Computed values

Crystal	Symmetry	Case	Theory	Result	measured
AlNi	#123	iron at the nickel position, 6.25% Fe doping, -1% biaxial strain in the (001) plane	DFT (PBE)	a-axis lattice constant 2.864 Å; c lattice constant 2.929 Å; average of the 8 shortest interatomic distances from the doping site 2.488 Å; change in average atomic volume -0.342 %	-
BN	F-43m	-	DFT (PBEsol)	a-axis lattice constant 3.608 Å	a = 3.615 Å (cubic (fcc))
OsSb2	Pnnm	Ta substituting for Os, 1 in 8	r2SCAN meta-GGA	a-axis lattice constant 6.014 Å; length of lattice vector b 6.796 Å; c lattice constant 3.244 Å; average of the 6 shortest interatomic distances from the doping site 2.756 Å; change in average atomic volume 1.956 %	-
WNbSe<sub>2</sub>Te<sub>2</sub>	#187	tantalum at the tungsten position, Ta doping level: 11.1%	rev-vdW-DF2	a-axis lattice constant 3.502 Å; c lattice constant 13.29 Å; average of the 6 shortest interatomic distances from the doping site 2.767 Å; change in average atomic volume 0.216 %	-
Cd8S4Te3Se	P3m1	-	DFT (PBE)	a-axis lattice constant 8.799 Å; c lattice constant 7.202 Å	-
PtSnSSe<sub>3</sub>	#156	-	PBE+D3(BJ)	a-axis lattice constant 7.543 Å; c lattice constant 10.67 Å	-
InAlSe3	R3c	-	DFT (PBE)	a-axis lattice constant 6.737 Å; c lattice constant 18.03 Å	-
VAl	P4/mmm	Ga substituting for Al, 12.5% Ga	DFT (PBE)	a-axis lattice constant 2.671 Å; c lattice constant 4.017 Å; average of the 12 shortest interatomic distances from the doping site 2.736 Å; change in average atomic volume -0.198 %	-
Ga2AlAs3	Imm2	-	r2SCAN meta-GGA	a-axis lattice constant 4.012 Å; length of lattice vector b 12.03 Å; c lattice constant 5.668 Å; volumetric mass density 4.749 g cm⁻³; average nearest-neighbor distance ⟨d<sub>NN</sub>⟩ 2.454 Å; shortest interatomic distance 2.452 Å	-
PtS<sub>2</sub>	-	ultrathin sheet	DFT (PBE)	a-axis lattice constant 3.571 Å; height difference Δz between the highest and lowest atoms 2.456 Å	-
ordered Hf<sub>0.5</sub>Ti<sub>0.5</sub>Si<sub>2</sub>	#6	-	r2SCAN meta-GGA	a-axis lattice constant 3.591 Å; length of lattice vector b 3.599 Å; c lattice constant 7.289 Å; volumetric mass density 6.161 g cm⁻³; average nearest-neighbor distance ⟨d<sub>NN</sub>⟩ 2.521 Å; average bond length from Hf to its 10 closest atoms 2.776 Å	-
HfTi<sub>2</sub>CN<sub>2</sub>	#44	-	DFT (PBEsol)	a-axis lattice constant 3.082 Å; length of lattice vector b 4.334 Å; c lattice constant 9.250 Å; volumetric mass density 8.446 g cm⁻³; average nearest-neighbor distance ⟨d<sub>NN</sub>⟩ 2.133 Å; shortest interatomic distance 2.110 Å	-
fluorite-type LaH<sub>2</sub>	#225	-	DFT (PBEsol)	a-axis lattice constant 5.595 Å; volumetric mass density 5.344 g cm⁻³; average nearest-neighbor distance ⟨d<sub>NN</sub>⟩ 2.423 Å; shortest interatomic distance 2.423 Å	a = 5.669 Å (X-ray powder camera), density 5.14 g/cm³ (fcc)
ordered Sn<sub>0.2</sub>Si<sub>0.3</sub>Ge<sub>0.5</sub>	#5	-	DFT (PBEsol)	a-axis lattice constant 12.83 Å; length of lattice vector b 5.760 Å; c lattice constant 9.072 Å	-
SnZrHfSe<sub>6</sub>	-	ultrathin sheet	DFT (PBEsol)	a-axis lattice constant 6.519 Å; height difference Δz between the highest and lowest atoms 3.167 Å	-
ordered K<sub>0.8</sub>Na<sub>0.2</sub>Cl	#166	-	DFT (PBE)	a-axis lattice constant 4.406 Å; c lattice constant 54.32 Å	-